ilmenite cadmium titanate, external pressure of 6 GPa by DFT (r2SCAN) => volume 11.5 Å³ per atom; vs experimental value: CdTiO3 (R-3) at ambient pressure: volume = 11.85 Å³/atom (diffraction)
MnPdNiGa [I-4m2], -1% biaxial strain in the (001) plane by DFT-PBEsol => volume 12.8 Å³ per atom
CaLaGdCu$_6$ [P6/mmm] by DFT-PBEsol => volume 18.8 Å³ per atom
Ta$_4$Ni [I4/m] by DFT (r2SCAN) => volume 16.7 Å³ per atom
SnSc$_6$Te$_{10}$ [R$\bar{3}$m], (0001) biaxial strain, ε = -1.5% by r2SCAN+D3(BJ) => volume 29.6 Å³ per atom
B2 CoGa, external pressure of 20 GPa by hybrid DFT (HSE06) => volume 10.5 Å³ per atom; vs experimental value: CoGa (Pm-3m) at ambient pressure: volume = 11.98 Å³/atom (diffraction)
C$_{12}$H$_{12}$N$_2$Te$_2$ [P$\bar{1}$], external pressure of 1 GPa by r2SCAN+D3(BJ)-ATM+SOC => volume 10.6 Å³ per atom; vs experimental value: C12H12N2Te2 (P-1) at ambient pressure: volume = 11.63 Å³/atom (93 K, diffraction)
Cu$_2$In$_2$SnSb [R3m] by TM => volume 21.0 Å³ per atom
La$_3$CP [Cmcm] by HSE12 => volume 25.0 Å³ per atom
C$_4$H$_6$N$_2$S$_2$Sn [Pmmn], external pressure of 3 GPa by r2SCAN+rVV10+SOC => volume 11.7 Å³ per atom; vs experimental value: C4H6N2S2Sn (Pmmn) at ambient pressure: volume = 13.92 Å³/atom (174 K, diffraction)
Y$_2$RuZnC [P4/mmm], (100) biaxial strain, ε = +2% by DFT-PBEsol => volume 19.1 Å³ per atom
FeAuSb$_4$ [P2/m], (001) biaxial strain, ε = -3% by PET-OMat-S (machine-learned potential) => volume 22.8 Å³ per atom
W3MoS8 [Imm2], at 8 GPa by MACE-MPA-0+D3(BJ) (machine-learned potential) => volume 16.3 Å³ per atom
Sc$_2$CoGaGe [C2/m] by MACE-MPA-0 (machine-learned potential) => volume 17.2 Å³ per atom
TiSnO$_4$ [I$\bar{4}$m2] by DFT (r2SCAN) => volume 12.7 Å³ per atom
IBr$_3$ [P$\bar{1}$], external pressure of 2 GPa by r2SCAN+D3(BJ) => volume 30.9 Å³ per atom